{"formula": "manganese selenide (MnSe2)", "sg": "#164", "case": "parallel spin configuration", "xc": "HSE06", "largest local magnetic moment (spin contribution) [μB]": 3.715, "expt.": "MnSe2 (pyrite, Pa-3): ordered moment 5 μB (for Mn)"}
{"formula": "Ba4O12RuSn2Zr", "sg": "#166", "xc": "BEEF-vdW", "largest local magnetic moment (spin contribution) [μB]": 1.416}
{"formula": "Ag2CoGeSe4", "sg": "#31", "case": "+−+− spin arrangement", "xc": "r²SCAN", "largest local magnetic moment (spin contribution) [μB]": 2.329, "energy relative to the state initialized with parallel spins [meV per Co atom]": -10.19}
{"formula": "BaPbUCoO6", "sg": "P4/nmm", "xc": "PBEsol", "largest local magnetic moment (spin contribution) [μB]": 2.382, "modulus of rigidity (Hill average) [GPa]": 52.94, "Young's modulus (Voigt–Reuss–Hill average) [GPa]": 137.6, "maximum zone-centre vibrational frequency of the computational cell [cm^-1]": 679.5, "νH": 0.300, "polycrystalline P-wave velocity [km/s]": 4.663}
{"formula": "strontium ruthenium iron oxide (Sr3Ru2FeO9)", "sg": "#63", "xc": "PBE+U", "largest local magnetic moment (spin contribution) [μB]": 4.220}
{"formula": "Na3SbCo2O6", "sg": "C2/m", "case": "spins up-up-down", "xc": "r²SCAN", "largest local magnetic moment (spin contribution) [μB]": 2.664, "energy relative to the state initialized with parallel spins [meV per Co atom]": -247.8, "expt.": "Na3SbCo2O6 (C2/m): ordered moment 1.79 μB (for Co, 1.5 K, neutron powder diffraction)"}
{"formula": "As2CuO6", "sg": "#2", "case": "[010] axis strained by -2.4%, remaining dimensions unchanged", "xc": "r2SCAN+D3(BJ)", "largest local magnetic moment (spin contribution) [μB]": 0.641, "total energy per atom referenced to zero strain [meV atom⁻¹]": 5.223, "uniaxial stress σ (positive in tension) [GPa]": -4.881}
{"formula": "Pr2S2Te", "sg": "I4/mmm", "xc": "r2SCAN+SOC", "largest local magnetic moment (spin contribution) [μB]": 1.903, "maximum absolute m_orb over all atomic sites [μB]": 0.413}
{"formula": "HfMoO8TiZr", "sg": "#16", "xc": "r2SCAN+SOC", "largest local magnetic moment (spin contribution) [μB]": 1.621, "maximum absolute m_orb over all atomic sites [μB]": 0.065}
{"formula": "LuNi2 Laves phase", "sg": "Fd-3m", "case": "on the lattice of PuNi2", "xc": "r²SCAN", "largest local magnetic moment (spin contribution) [μB]": 0.000, "νH": 0.314, "polycrystalline P-wave velocity [km/s]": 4.175, "vt (polycrystal) [km/s]": 2.175, "θD from the mean sound velocity [K]": 294.8, "expt.": "unstrained LuNi2 (F-43m): Debye temperature 278 K (polycrystal, calorimetric, Cp/T against T² below 4 K)"}
{"formula": "thallium cadmium chromium iodide (TlCdCrI6)", "sg": "#149", "xc": "rSCAN", "largest local magnetic moment (spin contribution) [μB]": 2.906}
{"formula": "Ti2Cr2CN3", "sg": "Cmm2", "case": "+1.5% uniaxial strain along [001]", "xc": "HSE06", "largest local magnetic moment (spin contribution) [μB]": 2.694}
{"formula": "Mn5Fe3", "sg": "Cmmm", "xc": "PBEsol", "largest local magnetic moment (spin contribution) [μB]": 0.000}
{"formula": "InFeGaF6", "sg": "C2", "xc": "r2SCAN+rVV10", "largest local magnetic moment (spin contribution) [μB]": 3.586}
{"formula": "rubidium vanadium bromide (Rb2VBr5)", "sg": "#107", "case": "ε_[001] = -1.6%, uniaxial", "xc": "HSE06", "largest local magnetic moment (spin contribution) [μB]": 1.995}
{"formula": "Ca3NiMnO6", "sg": "R-3c", "case": "-3.6% biaxial strain in the (11-20) plane, other dimensions held", "xc": "HSE06", "remark": "not the ground state", "largest local magnetic moment (spin contribution) [μB]": 2.842, "median ħω of optical transitions [eV]": 9.867, "expt.": "unstrained Ca3NiMnO6 (R-3c): ordered moment 2.2 μB (for Mn, neutron powder diffraction)"}
{"formula": "lithium hafnium cobalt germanide (LiHfCoGe)", "sg": "#216", "case": "lattice parameters set to LiHfIrGe values", "xc": "WC", "largest local magnetic moment (spin contribution) [μB]": 0.000}
{"formula": "potassium uranium fluoride (KUF6)", "sg": "#148", "xc": "PBEsol+SOC", "largest local magnetic moment (spin contribution) [μB]": 0.840, "maximum absolute m_orb over all atomic sites [μB]": 0.978}
{"formula": "CuP2MoSe6", "sg": "C2", "xc": "B3PW91", "largest local magnetic moment (spin contribution) [μB]": 2.384}
{"formula": "W2VSe4Te2", "sg": "P3m1", "xc": "HSE06+D3(BJ)", "largest local magnetic moment (spin contribution) [μB]": 1.290}
{"formula": "beta-Cl3CrRb", "sg": "#12", "xc": "rev-vdW-DF2", "largest local magnetic moment (spin contribution) [μB]": 3.631}
{"formula": "barium titanium indium oxide (BaTi2InO6)", "sg": "#8", "xc": "MS-PBEl", "largest local magnetic moment (spin contribution) [μB]": 0.347}
{"formula": "CaMnZnF6", "sg": "P312", "xc": "r²SCAN", "largest local magnetic moment (spin contribution) [μB]": 4.613}
{"formula": "LuMnOTe2", "sg": "#12", "xc": "HSE06", "largest local magnetic moment (spin contribution) [μB]": 4.374}